When trigonal ScInN$_{2}$ (space group P3m1) is calculated with PBE0, the calculated lowest direct bandgap is 3.203 eV.
We ran GGA-PBE on cubic CaF$_{2}$ (calcium fluoride) (space group Fm$\bar{3}$m) and found that its calculated lowest direct bandgap is 7.424 eV. Experimentally, it has a smallest direct gap of 12.1 eV (far-UV reflectance).
When half-Heusler ZrCoSb is calculated with GW (G0W0@PBE), the calculated lowest direct bandgap is 2.006 eV.
When cubic diamond (carbon) (at 12 GPa) is calculated with HSE06@PBE, the calculated lowest direct bandgap is 7.025 eV. Measurements on C (diamond, Fd-3m) at ambient pressure find a smallest direct gap of 7.4 eV (single crystal, 300 K, type IIa, optical).
We ran GW (G0W0@PBE) on 3C-silicon carbide (+3.6% shear strain between [001] and [110]) and found that its calculated lowest direct bandgap is 5.341 eV. Experiment gives unstrained SiC (3C, F-43m) a smallest direct gap of 6.0 eV (298 K).
We ran GW (G0W0@PBE) on fluorite cadmium fluoride (at 2.5 GPa) and found that its calculated lowest direct bandgap is 6.429 eV. Experimentally, CdF2 (Fm-3m) at ambient pressure has a smallest direct gap of 8.4 eV.
When GaAlSb2 (space group P-4m2) is calculated with GGA-PBE, the calculated lowest direct bandgap is 0.346 eV.
We ran GGA-PBE on B20 iron monosilicide (at 6 GPa) (remark: doubtful: the gap is so narrow that the bands may be crossed or inverted) and found that its calculated lowest direct bandgap is 0.166 eV. In the lab, FeSi (cubic FeSi (B20), P213) at ambient pressure shows a smallest direct gap of 0.07 eV (single crystal, 7 K, spectroscopic ellipsometry).